DFT results

| crystal | symmetry | functional | shear modulus [GPa] | Young's modulus (Y) [GPa] | Poisson's ratio σ | density [g/cm^3] | modulus of hydrostatic compression [GPa] | universal elastic anisotropy index | experimental value |
|---|---|---|---|---|---|---|---|---|---|
| Cu$_{6}$Sc$_{5}$Y | Immm, #71 | DFT-r2SCAN | 39.1 | 103 | 0.31 | 5.47 | 90.9 | 0.03 | - |
| CaMg$_{2}$S$_{3}$O$_{12}$ | P6$_{3}$/m, #176 | DFT-r2SCAN | 38.3 | 86.5 | 0.13 | 2.83 | 31.4 | 1.0 | - |
| PtNi$_{2}$Sb$_{6}$ | P-31m, #162 | DFT-r2SCAN | 66.0 | 163 | 0.23 | 8.73 | 100 | 0.35 | - |
| NH$_{4}$La(C$_{2}$O$_{4}$)(SO$_{4}$)·H$_{2}$O | P2$_{1}$/c, #14 | r²SCAN+rVV10 | 15.5 | 41.6 | 0.34 | 2.93 | 42.2 | 3.0 | - |
| Ba5LaSi6 | Pnma | DFT-r2SCAN | 22.8 | 56.2 | 0.23 | 4.31 | 34.6 | 0.12 | - |
| InAg$_{2}$PtSc$_{4}$ | R-3m, #166 | DFT-r2SCAN | 35.7 | 95.4 | 0.33 | 7.36 | 96.2 | 0.77 | - |
| Sn$_{4}$Ir$_{4}$Sr$_{3}$ | I-43m, #217 | DFT-r2SCAN | 36.5 | 98.1 | 0.34 | 9.37 | 104 | 0.06 | - |
| CaCr$_{2}$P$_{4}$O$_{14}$ | P1, #1 | r²SCAN+U | 57.9 | 143 | 0.24 | 3.32 | 85.6 | 1.1 | - |
| C$_{8}$H$_{8}$CdN$_{6}$S$_{2}$ | P2$_{1}$/c, #14 | r²SCAN+rVV10 | 7.6 | 19.6 | 0.30 | 2.07 | 15.7 | 0.94 | - |
| MnZnO$_{2}$ | I-42d, #122 | r²SCAN+U | 31.9 | 88.7 | 0.39 | 5.05 | 133 | 1.8 | - |
| Sn$_{3}$GaZr$_{5}$ | P6$_{3}$/mcm, #193 | DFT-r2SCAN | 75.3 | 186 | 0.23 | 7.59 | 115 | 0.02 | - |
| CuGeO$_{3}$ | R-3, #148 | DFT-r2SCAN | 25.3 | 68.1 | 0.35 | 3.59 | 74.2 | 1.5 | CuGeO3 (Pmma): density = 5.11 g/cm³, bulk modulus = 40 GPa (energy-dispersive synchrotron X-ray diffraction) |